Calculated properties

In the lab, unstrained LaCoGe3 (I4mm) shows a band gap of 0 eV (a metal, no gap). According to r²SCAN-L, LaCoGe$_3$ (lanthanum cobalt germanide) (I4mm, #107) (-1% biaxial strain in the (001) plane) has a theoretical E$_g$ of 0.0 eV. Measurements on MoTe2 (P63/mmc) find a band gap of 1.0 eV (single crystal, resistivity versus temperature). At the HSE06 level, molybdenum ditelluride (C2/m, #12) shows a theoretical E$_g$ of 0.0 eV.